{"compound": "C2 Si1 Zr1", "space_group": "P63mc", "system": "under biaxial strain of -3% in the (0001) plane", "method": "DFT (PBEsol)", "mean atomic volume [Å^3/atom]": 12.5}
{"compound": "ordered In0.5Ga0.5S", "space_group": "R3m", "method": "SevenNet-l3i5+D3(BJ) (machine-learned potential)", "mean atomic volume [Å^3/atom]": 24.0}
{"compound": "magnesium titanate", "space_group": "P4mm", "experiment": "MgTiO3 (R-3): volume = 10.25 Å³/atom (diffraction)", "method": "DFT-LDA", "mean atomic volume [Å^3/atom]": 11.7}
{"compound": "PtCu3", "space_group": "Pm-3m", "method": "DFT (PBE)", "mean atomic volume [Å^3/atom]": 13.0}
{"compound": "AlScTa2O8", "space_group": "P2", "system": "at 8 GPa", "method": "DFT (PBEsol)", "mean atomic volume [Å^3/atom]": 10.4}
{"compound": "As4 Cd2 Ge1 Pb1", "space_group": "I-4", "method": "PET-OMat-S (machine-learned potential)", "mean atomic volume [Å^3/atom]": 28.8}
{"compound": "S2 Se2 Ta1 W1", "space_group": "P-6m2", "method": "PBE+D3(BJ)", "mean atomic volume [Å^3/atom]": 19.3}
{"compound": "Co5 Ge6 Pt1 Zr1", "space_group": "Cmm2", "method": "DFT (PBEsol)", "mean atomic volume [Å^3/atom]": 13.3}
{"compound": "anatase-type tin dioxide", "space_group": "I41/amd", "system": "under biaxial strain of -3% in the (100) plane", "experiment": "unstrained SnO2 (P42/mnm): volume = 11.92 Å³/atom (diffraction)", "method": "rigid-ion Morse (force field)", "mean atomic volume [Å^3/atom]": 12.6}
{"compound": "Ga7AlP3As5", "space_group": "Cm", "system": "+1.6% biaxial strain in the (001) plane", "method": "PET-OMAD-S+D3(BJ) (machine-learned potential)", "mean atomic volume [Å^3/atom]": 21.5}
{"compound": "Co1 Cu3", "space_group": "P4/mmm", "method": "vdW-DF-C09", "mean atomic volume [Å^3/atom]": 11.2}
{"compound": "B1 In1 N2", "space_group": "P3m1", "system": "under an applied pressure of 4 GPa", "method": "DFT (r2SCAN)", "mean atomic volume [Å^3/atom]": 10.3}
{"compound": "SnZnSe2", "space_group": "P-6m2", "method": "DFT-LDA", "mean atomic volume [Å^3/atom]": 29.0}
{"compound": "La2 Li1 O6 Ru1", "space_group": "P21/c", "system": "uniaxially strained by -0.75% along [010]", "experiment": "unstrained La2 Li1 O6 Ru1 (P21/c): volume = 12.20 Å³/atom (diffraction)", "method": "MACE-MPA-0 (machine-learned potential)", "remark": "not the ground state", "mean atomic volume [Å^3/atom]": 12.6}
{"compound": "ordered Sb2Se1.5Te1.5", "space_group": "C2", "method": "DFT (PBEsol)", "mean atomic volume [Å^3/atom]": 29.2}
{"compound": "ordered ZrSi0.5Ge0.5Te4", "space_group": "Pmmm", "method": "DFT (r2SCAN)", "mean atomic volume [Å^3/atom]": 31.8}